Simulation summary

[PET-OMAD-S (machine-learned potential)] MgCaSrBaSi2O8 in P3m1, under uniaxial strain of -1.5% in the [0001] direction: mean atomic volume = 12.6 Å3/atom
[DFT-PBEsol] Ag3Sb (silver antimonide) in Pmm2, under uniaxial strain of +1% in the [001] direction: DOS within ~0.2 eV of E_F = 0.280 states/eV per atom, average band velocity magnitude at E_F = 9.467 10⁵ m/s, E_strained − E_unstrained = 0.271 meV/atom, uniaxial stress (tension positive) = 0.556 GPa
[DFT-HSE06] 2H-Si: computed band gap = 1.31 eV [experiment: band gap 1.2 eV (4-layer polytype, optical transmission)]
[SevenNet-0 (machine-learned potential)] tetragonal BaTiO3 in P4mm, -1.5% uniaxial strain along [001]: E_strained − E_unstrained = 0.497 meV/atom, uniaxial stress (tension positive) = -0.786 GPa
[DFT (LDA)] Sb, two-dimensional (2D) nanosheet: mean 2D Young's modulus = 44.17 N/m
[DFT-PBEsol] LiInO2 in R-3m, +1.5% uniaxial strain along [0001], other dimensions held: lowest zone-center optical phonon frequency (negative if imaginary) = 92.36 cm^-1
[DFT-PBEsol] ScSbSeTe2 in Imm2: DOS within ~0.2 eV of E_F = 0.443 states/eV per atom
[DFT-PBE] Co3NiSi4 (cobalt nickel silicide) in R3, under an applied pressure of 12 GPa: mean atomic volume = 10.4 Å3/atom
[DFT-HSE06] Zr2HfO6 (zirconium hafnium oxide) in I4/mmm, under an applied pressure of 6 GPa: computed smallest direct gap = 5.373 eV
[HSE06@PBE] ordered In0.5Ga0.5Se in P-6m2: computed smallest direct gap = 1.055 eV
[DFT-PBE] W2TaSi6 (tungsten tantalum silicide) in C2/m: DOS within ~0.2 eV of E_F = 0.248 states/eV per atom
[DFT-r2SCAN] GaIn2P2As in P3m1: G_H = 37.99 GPa, modulus of elasticity (Hill average) = 96.39 GPa, elastic stiffness c11 = 126.4 GPa, elastic stiffness c12 = 43.66 GPa, elastic stiffness c13 = 36.23 GPa
[DFT-r2SCAN] L12 Pt3Ti (remark: doubtful): DOS within ~0.2 eV of E_F = 0.331 states/eV per atom, average band velocity magnitude at E_F = 2.842 10⁵ m/s
[DFT-PBE] Au-Ag compound AuAg in Fd-3m: mass per unit volume = 14.19 g/cm³, ⟨d_NN⟩ = 2.933 Å, unit-cell parameter a = 8.295 Å
[revPBE] ordered Co2Ge0.5Si0.5 in P-6m2, under an applied pressure of 6 GPa: DOS within ~0.2 eV of E_F = 0.932 states/eV per atom
[TPSS] cubic double perovskite Sr2MgTeO6 (remark: doubtful): harmonic mean of the directional hole effective masses = 1.091 m_0
[GLLB-SC] ordered GaP0.5As0.5 in P-4m2, +0.75% shear deformation between [110] and [001]: computed band gap = 1.49 eV [experiment: unstrained GaP0.5As0.5 (alloy, F-43m): band gap 2.0 eV (300 K)]
[DFT-PBE] CrFeNi2 in Pmmm, -0.8% biaxial strain in the (001) plane: DOS within ~0.4 eV of E_F = 1.061 states/eV per atom, highest spin moment of any atom = 2.510 μ_B, E_strained − E_unstrained = 2.125 meV/atom, mean in-plane normal stress in the tension-positive convention = -3.328 GPa
[RPBE] HfSnSi2O8 in Pmmm: enthalpy of formation = -2.05 eV atom⁻¹
[DFT-PBEsol] CdCsN3O6 in R3: computed band gap = 2.26 eV
[DFT-PBE] Y3NiAlS7 (yttrium nickel aluminum sulfide) in P6_3, FM spin arrangement: net magnetic moment μ = 0.17 μ_B/atom
[DFT-PBEsol] DyNbS4 (dysprosium niobium sulfide) in I-4m2, under an applied pressure of 1 GPa: mean atomic volume = 22.9 Å3/atom
[PBE+D3(BJ)] InBPSb in R3m (remark: doubtful): m_e* = 0.34 m_0
[DFT-PBE] SrPbTi2O6 in Fm-3m, -1.5% uniaxial strain along [111]: mean atomic volume = 12.3 Å3/atom
[DFT (LDA)] MoSe2 (molybdenum selenide), two-dimensional (2D) nanosheet, uniaxial strain ε_yy = +1.2%, y in-plane and ⊥ shortest lattice vector: ionization potential = 5.42 eV
[rev-vdW-DF2] AlBN2 in P3m1: mean atomic volume = 8.0 Å3/atom
[DFT (LDA)] HfPt2Se6 in P-3m1, -1% uniaxial strain along [1-100]: DOS within ~0.2 eV of E_F = 0.143 states/eV per atom
[DFT-PBE] MoTiS3Se in P3m1 (remark: doubtful: it includes the strain energy of another functional's geometry): enthalpy of formation = -0.96 eV atom⁻¹
[MACE-MPA-0 (machine-learned potential)] ordered Mg0.75Zn0.25O in Cmmm (remark: without LO-TO splitting): highest phonon wavenumber at q = 0 (without LO–TO splitting) = 534 cm^-1
[DFT-PBEsol] FeO (iron oxide) in Fm-3m, initial structure: rock salt: net magnetic moment μ = 2.00 μ_B/atom
[DFT-PBEsol] La2WO6 in P212121, -1% uniaxial strain along [010]: E_strained − E_unstrained = 0.639 meV/atom, uniaxial stress (tension positive) = -1.216 GPa
[optB88-vdW] TiSn3S4Te4 in C2/m: enthalpy of formation = -0.51 eV atom⁻¹